r²SCAN predicts that La3Pt4Zn4 in Immm, #71 has a unit-cell edge length a of 4.138 Å, a b-axis length of 7.519 Å, a cell length c of 14.44 Å, a mass per unit volume of 10.78 g/cm³, an average distance from each atom to its closest neighbor of 2.730 Å and a mean Zn–neighbor distance (10 nearest neighbors) of 2.936 Å. As measured, La3Pt4Zn4 (Immm) has a = 14.399, b = 7.481, c = 4.157 Å (single crystal, single-crystal X-ray diffraction, on the paper's own axes).